{"formula": "dicopper oxide", "sg": "#224", "xc": "rigid-ion Morse (force field)", "atomic volume [Å3/atom]": 13.0, "experiment": "volume 12.97 Å³/atom (diffraction)"}
{"formula": "C5SnN8", "sg": "#82", "xc": "DFT (PBEsol)", "atomic volume [Å3/atom]": 8.7}
{"formula": "wurtzite CdTe", "sg": "P63mc", "case": "at 2 GPa", "xc": "vdW-DF-cx", "atomic volume [Å3/atom]": 32.9, "experiment": "CdTe (F-43m) at ambient pressure: volume 34.01 Å³/atom (diffraction)"}
{"formula": "TiBiFe2O6", "sg": "#146", "case": "ε_[1-100] = +2.4%, uniaxial", "xc": "DFT (PBEsol)", "remark": "not the ground state", "atomic volume [Å3/atom]": 11.5}
{"formula": "ordered MoS1.5Se0.5", "sg": "#44", "xc": "GFN1-xTB (tight binding)", "remark": "doubtful: it relaxed to a cell whose proportions differ from the given one's by over 8%", "atomic volume [Å3/atom]": 18.5}
{"formula": "ZrMoN2", "sg": "#164", "xc": "PBEsol+SOC", "atomic volume [Å3/atom]": 10.9}
{"formula": "Ba2SbTaO6", "sg": "#123", "case": "under 8 GPa pressure", "xc": "PET-MAD-S 1.6 (machine-learned potential)", "atomic volume [Å3/atom]": 14.0}
{"formula": "wurtzite AlAs", "sg": "P63mc", "xc": "DFT (PBEsol)", "atomic volume [Å3/atom]": 22.9, "experiment": "AlAs (F-43m): volume 22.67 Å³/atom (diffraction)"}